First-principles data

CuZnSn2O6 in R3; DFT (PBEsol); density of states at the Fermi level 0.473 states/eV per atom; spin polarisation near the Fermi level -100 %; largest spin moment on one atom 0.601 μB
B20 RuSi, -0.75% (001) biaxial strain; CHGNet 0.3.0 (machine-learned potential); volume 13.1 Å³/atom
trigonal ordered Ta0.5Nb0.5N in P3m1; PET-OMAD-S (machine-learned potential) (remark: without LO-TO splitting); highest zone-center phonon 624 cm-1
trigonal Ti2PtSe2Te4 in P3m1, -4.5% [11-20] uniaxial strain; DFT (LDA); density of states within about 0.2 eV of the Fermi level 0.502 states/eV per atom
K2SnGeCl6 in Pm, -0.75% biaxial strain in the (100) plane; DFT (r2SCAN); volume 29.7 Å³/atom
rhombohedral YLu2ScO6 in R3; DFT (r2SCAN); electron effective mass 0.54 m_e
orthorhombic Cs2S3 in Cmc21; PET-MAD-S 1.6 (machine-learned potential); volume 34.8 Å³/atom [expt.: volume 34.21 Å³/atom (diffraction)]
orthorhombic W2MoSi6 in C222, shear strain of +4.5% between the [001] and [010] directions; hybrid DFT (HSE06); theoretical band gap 0.35 eV